Simulation summary

HSE06@PBE run on NaLiSe (F-43m) finished: calculated energy band gap = 3.35 eV
PBE+D3 run on Pb3SnI8 (P2/m), sheet, 1 layer finished: calculated energy band gap = 2.24 eV
PBE0@PBE run on SiO2 (P6422) finished: calculated energy band gap = 8.29 eV [experimental value: SiO2 (quartz, P3121): band gap = 9.0 eV (approximate)]
rev-vdW-DF2 run on 2H-tungsten ditelluride, 2D slab, N = 4 layers finished: calculated energy band gap = 0.85 eV [experimental value: WTe2 (1T' monolayer, Pmn21): band gap = 0.06 eV (monolayer, film, doped, ARPES)]
PBE+D3(BJ) run on AgCaP(10-10) (P-62m, no. 189), d_slab = 6.0 Å finished: calculated energy band gap = 0.00 eV
HSE06@PBE run on sellaite (magnesium fluoride), (110) slab, d_slab = 13.1 Å finished: calculated energy band gap = 8.24 eV [experimental value: bulk MgF2 (P42/mnm): optical gap = 11.8 eV (single crystal)]
GGA-PBE run on Hf2Au (I4/mmm) finished: calculated energy band gap = 0.00 eV
PW91 run on ordered Sc0.75Al0.25N(11-20) (R-3m, no. 166), d_slab = 6.3 Å finished: calculated energy band gap = 1.15 eV
GGA-PBEsol run on SnSiO4 (C2221) finished: calculated energy band gap = 2.98 eV
r²SCAN run on RbH2PO4 (P21/m) finished: calculated energy band gap = 5.61 eV
GGA-PBE run on yttrium orthoaluminate (R-3c, no. 167) finished: calculated energy band gap = 5.08 eV
vdW-DF run on lonsdaleite (carbon) (P63/mmc, no. 194) finished: calculated energy band gap = 3.87 eV [experimental value: C (diamond, Fd-3m): band gap = 5.48 eV (298 K)]
GW (G₀W₀@PBE) run on half-Heusler NiTiSi finished: calculated energy band gap = 1.12 eV
HSE run on ordered Sb2Se1.5Te1.5 (C2/m, no. 12), 2D slab, 1L finished: calculated energy band gap = 0.95 eV [experimental value: bulk Sb2Se1.5Te1.5 (alloy): optical gap = 0.09 eV (optical properties)]
rev-vdW-DF2 run on GeSb2Se4 (R3m) finished: calculated energy band gap = 0.24 eV
GGA-PBE run on NiZr2P(010) (P21/m, no. 11), d_slab = 3.6 Å finished: calculated energy band gap = 0.00 eV
r²SCAN run on Nb5Te4(001) (I4/m, no. 87), d_slab = 5.4 Å finished: calculated energy band gap = 0.00 eV
LDA run on monoclinic zirconia finished: calculated energy band gap = 3.45 eV [experimental value: band gap = 5.83 eV (monoclinic, direct)]
HSE run on TiGe2O6(001) (C2/c, no. 15), d_slab = 10.5 Å finished: calculated energy band gap = 4.39 eV
HSE run on BiSb3Se2Te4 (Cm, no. 8), 2D slab, N = 2 layers finished: calculated energy band gap = 0.66 eV
GGA-PBE run on ordered SnS1.5Se0.5 (R-3m, no. 166) finished: calculated energy band gap = 0.76 eV
HSE06@PBE run on CaAsTe3 (R-3) finished: calculated energy band gap = 1.40 eV
HSE06@PBE run on beta-gallium(III) selenide(010), d_slab = 17.5 Å finished: calculated energy band gap = 2.14 eV [experimental value: bulk Ga2Se3 (β, Cc): band gap = 1.96 eV (300 K, indirect, electroabsorption)]
r²SCAN run on Al3Ag (P-6m2, no. 187) finished: calculated energy band gap = 0.00 eV